Calculated properties

compound & space group & theory & remark & result & observed \\
\hline
YZrSe2 & R-3m, no. 166 & r2SCAN & - & largest site-resolved magnetic moment 0.45 μ_B; μ0M 0.00 T; absolute DOS spin polarization at EF 0.0 %; lowest energy among non-FM spin configurations, referenced to FM -8 meV per magnetic atom & - \\
LiCrTe2 & P-3m1, no. 164 & r2SCAN+rVV10 & - & largest site-resolved magnetic moment 3.18 μ_B; μ0M 0.00 T; lowest energy among non-FM spin configurations, referenced to FM -3 meV per magnetic atom & ordered moment = 2.36 μB (for Cr, 4 K, neutron powder diffraction) \\
Ca2CoMoO6 & R3, no. 146 & r2SCAN+U & - & largest site-resolved magnetic moment 2.58 μ_B; μ0M 0.00 T; lowest energy among non-FM spin configurations, referenced to FM -10 meV per magnetic atom & - \\
CaNbO3 & Imma, no. 74 & r2SCAN & the magnetic order is undecided & largest site-resolved magnetic moment 0.07 μ_B; μ0M 0.03 T; absolute DOS spin polarization at EF 8 %; lowest energy among non-FM spin configurations, referenced to FM 1 meV per magnetic atom & - \\